Calculated properties

SnSeS4 (P2/m), at p = 2 GPa by r2SCAN+rVV10 -> calculated band gap 1.1 eV
YHCl2 (P63/mmc) by rVV10 -> volume 20 Å³ per atom
Ga3AlN4 (Amm2), +3% uniaxial strain along [001] by DD-PBE0 -> calculated smallest direct gap 3.483 eV; vs experimental value: Ga3AlN4 (alloy, P63mc): band gap = 3.95 eV (film, 106 nm, 300 K, spectroscopic ellipsometry)
Mg2Sc2Ir4B (I4/mmm) by DFT-LDA -> density of states within about 0.2 eV of the Fermi level 0.273 states/eV per atom
BaCa2S3 (P-3m1) by HSE -> calculated band gap 3.1 eV
Pb4SSe2Te (R3m), at p = 6 GPa by GFN1-xTB (tight binding) -> volume 25 Å³ per atom
SrZnW2O8 (I-4) by DFT-LDA -> calculated band gap 2.5 eV
BiMoN3 (Cmcm) by HSE -> calculated smallest direct gap 1.809 eV